Computed values

Formula; Space group; System; Method; Remark; Calculated band gap [eV]; experiment
Cu3Si (tricopper silicide); Pmm2; -; HISS; -; 0.00; -
ZrTl2Cl4IBr; Cm; -; DD-r2SCANH; -; 4.51; -
SrInClBr2; P21/m; +2.4% biaxial strain in the (001) plane, other dimensions held; DFT (LDA); -; 2.93; -
CuNb8; I4/mmm; -; DFT-PBEsol; -; 0.00; -
AlInLi2SeS3; P1; +0.8% isotropic strain within the (001) plane; DFT-HSE06; -; 3.76; -
ZrHfGe2O8; I-4m2; +3% isotropic strain within the (100) plane; DFT-HSE06; -; 5.83; -
GaFe2Mn; Fm-3m; -; DFT-HSE06; not the ground state; 0.00; -
HgCdMgS3; P-4m2; -; GLLB-SC; -; 2.18; -
CdS (cadmium sulfide); P6_3mc; -; DFT-PBEsol; -; 1.03; CdS (phase not stated): band gap = 2.47 eV (hexagonal, 6mm symmetry)
MgHgBeS3; Imm2; -4.5% biaxial strain in the (001) plane; HSEsol+SOC; -; 2.52; -
WV5C3; P3m1; lattice fixed to that of Nb5WC3; DFT-HSE06; -; 0.00; -
L10 AgPd; P4/mmm; 1 + 1 superlattice; HSE12s; -; 0.00; -
AgF2 (silver(II) fluoride); P2_1/c; -0.5% isotropic strain within the (001) plane; AM05; -; 0.00; unstrained AgF2 (alpha-AgF2, Pbca): band gap = 2.2 eV (ceramic, spectroscopic ellipsometry)
Sn3Cu2La; P6/mmm; lattice fixed to that of LaCu2Ga3; HSEsol; -; 0.00; -
Ta3Nb4; I4/mmm; +0.75% biaxial strain in the (110) plane; DFT-HSE06; -; 0.00; -
Al2InAs3; Imm2; at a pressure of 2 GPa; DFT (LDA); -; 1.07; -
Ir2HfTiY; I-4m2; -; DFT-HSE06; -; 0.00; -
AlAuZr; P6_3/mmc; uniaxially strained by +3% along [11-20]; DFT-HSE06; -; 0.00; -
SnPbSeTe; Amm2; +2% isotropic strain within the (010) plane; HSE12s; -; 0.20; -
PtNiB2; I-4m2; at a pressure of 4.5 GPa; HISS+SOC; -; 0.00; -
InAu2Y; I4/mmm; -; DFT-HSE06; -; 0.00; -
TiTe2 (titanium ditelluride); Fd-3m; -; PBEsol+DMFT; -; 0.00; TiTe2 (P-3m1): band gap = 0 eV (metallic, no gap)
HgCd3ZnTe5; R3m; -; DFT-HSE06; -; 1.04; -
ZrPt5Sb; P4/mmm; -; DFT-PBEsol; -; 0.00; -